[DFT-LDA] MgZnZrTiN4 (P2/m, No. 10): average volume per atom = 10.3 Å3/atom
[rev-vdW-DF2] TlInSeCl6 (I-4, No. 82): calculated Eg (direct) = 2.419 eV
[MGGAC] In2Ga5Sb7 (R3m, No. 160): reciprocal of the direction-averaged inverse hole effective mass = 0.220 m_e
[WC] BaMgAgBi (F-43m): average volume per atom = 28.8 Å3/atom
[HSE06 hybrid DFT] Pb5S2Se2Te (R3m, No. 160): average volume per atom = 29.2 Å3/atom
[vdW-DF2] Ga4TeS3 (P3m1, No. 156), (0001)-plane biaxial strain: -1.5%: average volume per atom = 26.3 Å3/atom
[rVV10] GeSbTe3 (P21/m): heat of formation = -0.06 eV/atom
[r2SCAN meta-GGA] wurtzite-stannite Cu2CdSiS4, 10 GPa: average volume per atom = 17.3 Å3/atom [expt.: Cu2CdSiS4 (Pmn21) at ambient pressure: volume 19.24 Å³/atom (diffraction)]
[r2SCAN meta-GGA] Mg6La4CuAg (Fmm2): mass density = 4.537 g/cc, mean nearest-neighbour distance = 3.068 Å, unit-cell edge length a = 6.870 Å, lattice constant b = 10.36 Å, unit-cell edge length c = 17.95 Å, average distance d_avg from Ag to the 11 nearest atoms = 3.276 Å
[r2SCAN meta-GGA] PdPtBr6 (R-3, No. 148): average volume per atom = 25.6 Å3/atom
[HSE06 hybrid DFT] CdHg5S2Se4 (P1), -0.5% biaxial strain in the (001) plane: calculated Eg (direct) = 0.251 eV
[SevenNet-l3i5 (machine-learned potential)] Mn2GeSe4 (I-42m, No. 121) (remark: doubtful: it relaxed to a cell whose proportions differ from the given one's by over 8%): average volume per atom = 27.4 Å3/atom [expt.: Mn2GeSe4 (Pnma): volume 23.35 Å³/atom (diffraction)]